compound & space group & experimental value & theory & V/N [Å³ per atom] \\
\hline
ordered Bi$_2$Te$_{2.5}$S$_{0.5}$ & No. 8 & - & HSE06+D3 & 31.2 \\
BaMg2In6O12 & P-6 & - & hybrid DFT (HSE06) & 12.4 \\
EuPd$_2$Al$_3$ & No. 191 & volume 18.41 Å³/atom (diffraction) & DFT (r2SCAN) & 18.3 \\
Cs$_2$SnSe$_3$ & No. 12 & volume 41.20 Å³/atom (diffraction) & r2SCAN+rVV10 & 39.3 \\
MgHgSi2As4 & I-4 & - & r2SCAN+rVV10 & 23.4 \\
MnCu$_8$ & No. 139 & - & DFT (r2SCAN) & 11.8 \\
Er(OH)Se & No. 11 & - & r2SCAN+rVV10 & 15.9 \\
K$_2$MgSnTe$_4$ & No. 121 & - & r2SCAN+rVV10 & 33.7 \\